First-principles data

Within r²SCAN, MnPd2Co intermetallic (space group I4/mmm) is found to have a density of states N(E) averaged over approximately EF ± 0.2 eV of 0.544 states/eV per atom, an average band velocity magnitude at EF of 4.396 10⁵ m/s, a spin polarization near EF of -52.82 % and a largest on-site spin moment of 3.915 Bohr magnetons.

Within rMS-RPBEl, Hf2CN (space group C2/m) is found to have a density of states N(E) averaged over approximately EF ± 0.2 eV of 0.213 states/eV per atom.

LuNi2 (space group Fd-3m) (on the lattice of ScNi2) was studied in LDA (VWN), where its density of states N(E) averaged over approximately EF ± 0.2 eV equals 0.552 states/eV per atom and its largest on-site spin moment equals 0.000 Bohr magnetons.

the gold indium antimonide Au5In2Sb2 (space group P-3m1) was studied in MS-B86bl (remark: doubtful), where its density of states N(E) averaged over approximately EF ± 0.2 eV equals 0.383 states/eV per atom.

Within MS2, Nb2GaC (space group R-3m) is found to have a density of states N(E) averaged over approximately EF ± 0.2 eV of 0.440 states/eV per atom and an average band velocity magnitude at EF of 4.819 10⁵ m/s.

CdZnTe2 (space group P4/mmm) was studied in PBEsol, where its density of states N(E) averaged over approximately EF ± 0.2 eV equals 0.495 states/eV per atom, its average band velocity magnitude at EF equals 5.397 10⁵ m/s, its VRH shear modulus G equals 23.01 GPa, its Young's modulus (Voigt–Reuss–Hill average) equals 61.17 GPa, its second-order elastic constant C11 equals 90.01 GPa and its second-order elastic constant C12 equals 51.96 GPa.

Pd5SnPb intermetallic (space group P4/mmm) (+1% uniaxial strain along [001]) was studied in r²SCAN, where its density of states N(E) averaged over approximately EF ± 0.2 eV equals 0.253 states/eV per atom, its strain-induced change in total energy equals 0.452 meV/atom and its longitudinal stress in uniaxial tension (+) or compression (−) equals 0.854 GPa.

Within PBEsol, the iridium telluride Ir3Te4 (space group R-3m) (-1.6% biaxial strain in the (11-20) plane) is found to have a density of states N(E) averaged over approximately EF ± 0.2 eV of 0.793 states/eV per atom, a strain-induced change in total energy of 4.324 meV/atom and an average in-plane stress (tensile positive) of -2.038 GPa.

Within TPSS, InBP2 (space group P3m1) is found to have a density of states N(E) averaged over approximately EF ± 0.2 eV of 0.122 states/eV per atom.

the zirconium gold sulfide ZrAu3S4 (space group P-43m) was studied in WC, where its density of states N(E) averaged over approximately EF ± 0.2 eV equals 0.907 states/eV per atom.

Within LDA, Ta3TiW2C3 (space group P3m1) is found to have a density of states N(E) averaged over approximately EF ± 0.2 eV of 0.492 states/eV per atom.

Within MS0, YPdGeSi (space group Cmcm) (+1% biaxial strain in the (010) plane) is found to have a density of states N(E) averaged over approximately EF ± 0.2 eV of 0.289 states/eV per atom.

Within HSE06, Cu2Ag intermetallic (space group P6_3/mmc) is found to have a density of states N(E) averaged over approximately EF ± 0.2 eV of 0.199 states/eV per atom.

V5Cr3 (space group P4/mmm) (-1% uniaxial strain along [110]) was studied in r²SCAN, where its density of states N(E) averaged over approximately EF ± 0.2 eV equals 1.131 states/eV per atom, its strain-induced change in total energy equals -0.212 meV/atom and its longitudinal stress in uniaxial tension (+) or compression (−) equals 0.326 GPa.

NiAuPd3Ag intermetallic (space group P-6m2) was studied in LAK, where its density of states N(E) averaged over approximately EF ± 0.2 eV equals 1.381 states/eV per atom, its spin polarization near EF equals -77.11 % and its largest on-site spin moment equals 0.850 Bohr magnetons.

Within PBEsol, HfTiNbGa intermetallic (space group P4mm) (on the lattice of HfTiNbSn) is found to have a density of states N(E) averaged over approximately EF ± 0.2 eV of 1.146 states/eV per atom, an average band velocity magnitude at EF of 3.040 10⁵ m/s, a VRH shear modulus G of 36.12 GPa, a Young's modulus (Voigt–Reuss–Hill average) of 95.55 GPa, a second-order elastic constant C11 of 117.1 GPa and a second-order elastic constant C12 of 79.69 GPa.

ordered Hf0.5Zr0.5Fe2 (space group F-43m) was studied in PBEsol, where its density of states N(E) averaged over approximately EF ± 0.2 eV equals 0.849 states/eV per atom, its spin polarization near EF equals -13.91 %, its VRH shear modulus G equals 79.97 GPa, its Young's modulus (Voigt–Reuss–Hill average) equals 208.9 GPa, its second-order elastic constant C11 equals 262.5 GPa and its second-order elastic constant C12 equals 137.9 GPa.

Within PBEsol, the potassium ruthenium oxide KRuO3 (space group Pm-3m) is found to have a density of states N(E) averaged over approximately EF ± 0.2 eV of 0.745 states/eV per atom, a VRH shear modulus G of 103.6 GPa, a Young's modulus (Voigt–Reuss–Hill average) of 262.4 GPa, a second-order elastic constant C11 of 337.0 GPa, a second-order elastic constant C12 of 112.9 GPa and a second-order elastic constant C44 of 98.30 GPa.

Y4Ag2ZnGa intermetallic (space group R-3m) (+3.38% shear strain between [1-100] and [11-20]) was studied in HSE06, where its density of states N(E) averaged over approximately EF ± 0.2 eV equals 0.512 states/eV per atom, its strain-induced change in total energy equals 2.819 meV/atom and its τ_shear equals 1.161 GPa.

Within r²SCAN, MgLa2Cu3Al4 intermetallic (space group P-4m2) (-3.6% biaxial strain in the (100) plane, other dimensions held) is found to have a density of states N(E) averaged over approximately EF ± 0.2 eV of 0.602 states/eV per atom, a strain-induced change in total energy of 31.60 meV/atom and an average in-plane stress (tensile positive) of -7.779 GPa.

Within HSE06, the gallium palladium manganese nitride GaPdMn2N (space group P4/mmm) (remark: not the ground state) is found to have a density of states N(E) averaged over approximately EF ± 0.2 eV of 0.278 states/eV per atom, a spin polarization near EF of -10.80 % and a largest on-site spin moment of 3.694 Bohr magnetons.

Within TASK, SbTe2 (space group C2/m) is found to have a density of states N(E) averaged over approximately EF ± 0.2 eV of 0.411 states/eV per atom.

the tungsten aluminum carbide W2Al3C5 (space group R-3m) was studied in PBEsol, where its density of states N(E) averaged over approximately EF ± 0.2 eV equals 0.356 states/eV per atom.

Within r²SCAN, YCo2As2 (space group I4/mmm) is found to have a density of states N(E) averaged over approximately EF ± 0.2 eV of 0.329 states/eV per atom, a spin polarization near EF of 1.22 %, a VRH shear modulus G of 72.03 GPa, a Young's modulus (Voigt–Reuss–Hill average) of 182.4 GPa, a second-order elastic constant C11 of 237.1 GPa and a second-order elastic constant C12 of 66.48 GPa.

Within N12, CaMgCo4 intermetallic (space group F-43m) (+0.75% uniaxial strain along [001]) is found to have a density of states N(E) averaged over approximately EF ± 0.2 eV of 1.379 states/eV per atom, a spin polarization near EF of -67.87 % and a largest on-site spin moment of 1.372 Bohr magnetons.

Within PBEsol, Co3CuNi4 intermetallic (space group Cm) is found to have a density of states N(E) averaged over approximately EF ± 0.2 eV of 1.140 states/eV per atom, a spin polarization near EF of -71.37 % and a largest on-site spin moment of 1.722 Bohr magnetons.

cubic titanium carbide (-0.5% uniaxial strain along [110]) was studied in optB88-vdW, where its density of states N(E) averaged over approximately EF ± 0.2 eV equals 0.146 states/eV per atom.

La2Au2Cu (space group C2/m) was studied in PBEsol, where its density of states N(E) averaged over approximately EF ± 0.2 eV equals 0.747 states/eV per atom.

Within OFR2, LaZnIn intermetallic (space group P6_3mc) is found to have a density of states N(E) averaged over approximately EF ± 0.2 eV of 0.151 states/eV per atom.

In the lab, Ni0.5Pt0.5 (alloy, Fm-3m) shows an ordered moment of 0.28 μB (for Ni, magnetic diffuse neutron scattering). NiPt intermetallic (space group Amm2) was studied in TASK, where its density of states N(E) averaged over approximately EF ± 0.2 eV equals 1.366 states/eV per atom, its spin polarization near EF equals -80.34 % and its largest on-site spin moment equals 0.974 Bohr magnetons.

Within r²SCAN, PtAu2AgIn2 intermetallic (space group R3m) (at 4.5 GPa) is found to have a density of states N(E) averaged over approximately EF ± 0.2 eV of 0.353 states/eV per atom.

body-centered cubic lead (+1% uniaxial strain along [001]) was studied in MS2, where its density of states N(E) averaged over approximately EF ± 0.2 eV equals 0.587 states/eV per atom and its average band velocity magnitude at EF equals 13.36 10⁵ m/s.